Simulation summary

PBE0 predicts that Tl₃B₂Ta₂NbO₁₂ (Amm2) has a computed smallest valence-to-conduction band gap at the same k-point of 3.874 eV.
Stillinger-Weber (force field) gives 4H-CdTe (remark: without LO-TO splitting) a highest Γ-point phonon frequency of 204 cm-1. When CdTe (F-43m) is measured, the highest zone-centre phonon is 141 cm⁻¹ (Raman scattering).
DFT (PBE) predicts that TiSiCO₆ (P2) (remark: doubtful) has a hole effective mass (harmonic mean over directions) of 2.027 m_0.
revTPSS gives CuGaS₂ (R3̄m) (+3% biaxial strain parallel to (0001), zero out-of-plane strain) an average DOS within approximately ±0.2 eV of the Fermi level of 0.351 states/eV per atom and an average band velocity magnitude at EF of 3.819 10⁵ m/s.
HSE06 hybrid DFT gives KLiTa₂O₆ (R3) (+1.5% isotropic strain within the (0001) plane) a computed Eg of 4.05 eV.
PET-OMat-S (machine-learned potential) gives Ta₂NbVSi₂ (P3m1) a lowest q = 0 optical phonon frequency ν_opt (minus sign if imaginary) of 39.83 cm-1.
DFT-LDA gives Mg₄S₂SeTe (P3m1) an atomic volume of 25.7 Å^3/atom.
Stillinger-Weber (force field) gives Zn₅S₃Te₂ (R3m) (-3% [112̄0] uniaxial strain, lateral dimensions fixed) an elastic strain energy of 13.59 meV per atom and a uniaxial stress (+ tensile, − compressive) of -6.470 GPa.